Computed values

As measured, O3SrZr (Pnma) has a volume of 13.79 Å³/atom (diffraction). Calculations on tetragonal perovskite O3SrZr with rigid-ion Morse (force field) yield a volume of 14.1 A^3/atom.

Calculations on Fe3Hf4Zn (P4/mmm, no. 123) with r²SCAN yield a shear modulus (VRH average) of 88.76 GPa, a VRH Young's modulus of 225.6 GPa, an elastic stiffness c11 of 312.7 GPa, an elastic stiffness c12 of 86.12 GPa, an elastic stiffness c13 of 104.5 GPa and an elastic stiffness c33 of 264.8 GPa.

Calculations on CrMn2MoRh12 (I4/mmm, no. 139) with r²SCAN yield a volume of 13.8 A^3/atom.

With HSE06+D3, we obtain for F8GaNb (Cmmm, no. 65) a mass density of 4.030 g/cc, a mean nearest-neighbor separation of 1.842 Å, a lattice parameter a of 5.700 Å, a length of lattice vector c of 5.641 Å and an average of the 6 shortest interatomic distances from the Ga site of 1.967 Å.

With SCAN0, we obtain for Ag2CdS2SeSnTe (Cm, no. 8) (uniaxial strain ε = +1.2% along [010]) a calculated electronic band gap of 1.57 eV.

With rVV10, we obtain for CSe2 (P42/mnm, no. 136) (at a pressure of 1 GPa) a volume of 26.7 A^3/atom.

Experiment gives unstrained V4O9 (Pnma) a volume of 11.76 Å³/atom (diffraction). With r²SCAN, we obtain for V4O9 (Pnma) (+1.5% uniaxial strain along [010]) a volume of 11.6 A^3/atom.

With PET-OMat-S (machine-learned potential), we obtain for La3Cu4Sn4 (I-43m) a lowest ω_opt(Γ) (< 0 if imaginary) of 53.70 cm^-1.

Calculations on Cl12NiTa2 (P-1, no. 2) (uniaxial strain ε = -3.6% along [100]) with B1WC yield a net magnetization of 0.13 μB/atom.

Calculations on h-N3W2 (+3.6% strain along [0001], no Poisson relaxation) with DFT-LDA yield a near-Fermi-level density of states (DOS, window half-width ≈ 0.2 eV) of 0.425 states/eV per atom.

Calculations on Sn7SiC4 (P3m1) with HSE12 yield a calculated electronic band gap of 0.00 eV.

With GFN1-xTB (tight binding), we obtain for Pt3Se7TeZr (P3m1, no. 156) (at a pressure of 0.5 GPa) (remark: doubtful: it relaxed to a cell whose proportions differ from the given one's by over 8%) a volume of 20.1 A^3/atom.

Calculations on Ag2CdSiTe4 (Aem2) with optPBE-vdW (remark: doubtful: it includes the strain energy of another functional's geometry) yield a ΔEf of -0.07 eV per atom.

In experiments on unstrained INaO4 (I41/a), the volume is 14.18 Å³/atom (diffraction). With GGA-PBEsol, we obtain for scheelite-type INaO4 ((001) plane strained biaxially by -1%) a volume of 13.8 A^3/atom.

Experimentally, BZr (NaCl type, Fm-3m) has a density of 6.7 g/cm³ (from X-rays). With r²SCAN, we obtain for BZr (Pnma, no. 62) a mass density of 6.234 g/cc, a mean nearest-neighbor separation of 2.207 Å, a lattice parameter a of 6.624 Å, a lattice parameter b of 3.253 Å, a length of lattice vector c of 5.044 Å and an average of the 7 shortest interatomic distances from the Zr site of 2.600 Å.

With HSE03+SOC, we obtain for WZn2Zr5 (I4/mmm, no. 139) (biaxially strained by -3% in the (110) plane, cell otherwise fixed) a near-Fermi-level density of states (DOS, window half-width ≈ 0.2 eV) of 0.885 states/eV per atom.

With EAM (force field), we obtain for Ti2PtAl3 (P63/mmc) (remark: doubtful: it relaxed to a cell whose proportions differ from the given one's by over 8%) a shear modulus (VRH average) of 21.31 GPa, a VRH Young's modulus of 59.64 GPa, an elastic stiffness c11 of 130.0 GPa, an elastic stiffness c12 of 78.87 GPa, an elastic stiffness c13 of 85.36 GPa and an elastic stiffness c33 of 132.4 GPa.

With HSE, we obtain for AgCuZn4 (C2/m, no. 12) ((100) plane strained biaxially by -3%) (remark: doubtful: it relaxed to a cell whose proportions differ from the given one's by over 8%) a calculated electronic band gap of 0.00 eV.

With PET-OMAD-S (machine-learned potential), we obtain for BeHgS2 (R3m, no. 160) (remark: without LO-TO splitting) a highest optical phonon frequency at Γ of 592 cm^-1.

With rev-vdW-DF2, we obtain for TaTiSe4 (P-3m1) a calculated electronic band gap of 0.00 eV.

With r²SCAN, we obtain for HfZrMo2Si2 (Pmn21) a volume of 16.7 A^3/atom.

With GGA-PBEsol, we obtain for Rh2Ta (Immm, no. 71) (keeping the TaPt2 lattice) a near-Fermi-level density of states (DOS, window half-width ≈ 0.2 eV) of 1.109 states/eV per atom and a ⟨vF⟩ of 3.130 10⁵ m/s.

Calculations on Na4WO5 (I4) with HSE yield a lattice parameter a of 7.123 Å, a length of lattice vector c of 5.033 Å, a mass density of 4.627 g/cc and a mean nearest-neighbor separation of 2.023 Å.

With GGA-PBEsol, we obtain for ordered InP0.4As0.6 (I-4m2, no. 119) a ΔEf of -0.19 eV per atom.

With vdW-DF3-opt1, we obtain for Co7CuNb3Ti (R3m, no. 160) a near-Fermi-level density of states (DOS, window half-width ≈ 0.4 eV) of 1.389 states/eV per atom.

With GAM, we obtain for AlCoIrMn (F-43m, no. 216) a net magnetization of 1.15 μB/atom.

In experiments on InNi3 (P63/mmc), the band gap is 0 eV (a metal, no gap). Calculations on InNi3 (Pm-3m, no. 221) (FM state) with TM yield a calculated electronic band gap of 0.00 eV.

Calculations on AsBaBiO6 (P312, no. 149) with PBEsol+D3(BJ) yield a ΔEf of -1.58 eV per atom.

With GGA-PBEsol, we obtain for Nb2Mn3Pd (P63/mmc) an elastic stiffness c33 of 395.7 GPa, an elastic stiffness c44 of 91.52 GPa, an isotropic Poisson ratio (VRH) of 0.319, an aggregate compressional wave velocity VP of 6.449 km s⁻¹, a transverse wave speed cT in a polycrystalline solid of 3.322 km s⁻¹ and a ΘD (elastic) of 466.2 K.

With SCAN+rVV10, we obtain for XeC2O4F2 (C2/m) (at 3 GPa) (remark: doubtful) an orientationally averaged effective hole mass (harmonic average) of 3.076 m₀.

Calculations on Bi3InS6 (R-3m) (R-3m order with 17% unlike pairs) with PET-OMat-S+D3(BJ) (machine-learned potential) yield a volume of 24.6 A^3/atom.

Calculations on Co3O6Rb (C2/m, no. 12) ((010) plane strained biaxially by +2%) with GGA-PBEsol yield a volume of 13.7 A^3/atom.